strontium zincate (Cmcm, no. 63) by WC -> volume 13.7 Å³/atom [experimental value: SrZnO2 (Pnma): volume = 13.90 Å³/atom (diffraction)]
Fe2PdMnCo5 (Cm) by PET-OMat-S (machine-learned potential) -> volume 11.0 Å³/atom
Br6 Ca1 Li1 Mg1 Na1 (R3, no. 146) by DFT (PBEsol) -> volume 27.0 Å³/atom
F1 Ni1 O2 (C2221, no. 20) by DFT (PBEsol) -> volume 9.4 Å³/atom
TiMnCoGe (F-43m) by SevenNet-0 (machine-learned potential) -> volume 12.6 Å³/atom
V2TiGa2 (P4/mbm) by DFT (PBEsol) -> volume 14.4 Å³/atom
C1 Si5 Sn2 (I-4, no. 82) by PET-MAD-S 1.6 (machine-learned potential) -> volume 19.9 Å³/atom
silver gallium disulfide (P3m1, no. 156) by optB86b-vdW -> volume 18.8 Å³/atom [experimental value: AgGaS2 (I-42d): volume = 21.30 Å³/atom (diffraction)]
D019 trititanium aluminide by EAM (force field) -> volume 17.2 Å³/atom [experimental value: volume = 16.72 Å³/atom (300 K, diffraction)]
Ag2 La1 Zn1 (R-3m, no. 166) by DFT (r2SCAN) -> volume 22.6 Å³/atom
Be2 Hg1 Se4 Zn1 (Cm, no. 8) by DFT (r2SCAN) -> volume 21.4 Å³/atom
Al1 Pb1 Pd1 (F-43m, no. 216) by PET-OMat-S (machine-learned potential) -> volume 21.7 Å³/atom
As1 Ti1 V1 (P4/nmm, no. 129) by DFT (PBEsol) -> volume 14.4 Å³/atom
Al3 Ga1 Mg4 S10 (Cm, no. 8) by rev-vdW-DF2 -> volume 20.0 Å³/atom
As1 Pd2 Ru2 Sb1 (P-4m2, no. 115) by optB86b-vdW -> volume 17.3 Å³/atom
Ag2 S3 (Fdd2, no. 43) by DFT (r2SCAN) -> volume 23.6 Å³/atom